Within r²SCAN+rVV10, hexagonal ordered Mo0.25W0.75Te2 [P-6m2] is found to have a volume of 28.3 Å³ per atom. hexagonal Ga2Zn4ZrSc [P-6m2] was studied in r²SCAN+SOC, where its volume equals 16.7 Å³ per atom. Within PBEsol, orthorhombic ordered In0.5Al0.5S [Ima2] is found to have a volume of 23.0 Å³ per atom. Rb4CdP2 [R-3m] was studied in SevenNet-0 (machine-learned potential), where its volume equals 42.3 Å³ per atom. As measured, Ni3Sn (Pm-3m) has a volume of 13.03 Å³/atom (diffraction). L12 Ni3Sn [Pm-3m] was studied in PET-OMAD-S (machine-learned potential), where its volume equals 12.4 Å³ per atom. Within r2SCAN, tetragonal Ir3Fe [P4/mmm] (+3.6% (110) biaxial strain) is found to have a volume of 14.5 Å³ per atom. Within PET-MAD-S 1.6 (machine-learned potential), trigonal CdZn2S2Se [P3m1] is found to have a volume of 18.3 Å³ per atom. Within MACE-MPA-0 (machine-learned potential), trigonal GeSi2 [P-3m1] (-0.5% (0001) biaxial strain) is found to have a volume of 21.1 Å³ per atom. Within PET-OMat-S (machine-learned potential), orthorhombic IrCo3Ba2As4 [C222] is found to have a volume of 20.5 Å³ per atom. Within PBEsol, cubic HgLi2Se [Fm-3m] is found to have a volume of 18.5 Å³ per atom. Within MACE-MPA-0 (machine-learned potential), Pb4SnS4Se [R-3m] is found to have a volume of 27.4 Å³ per atom. tetragonal InRh2Fe [P4/mmm] (at 3 gigapascals) was studied in PBEsol, where its volume equals 14.4 Å³ per atom.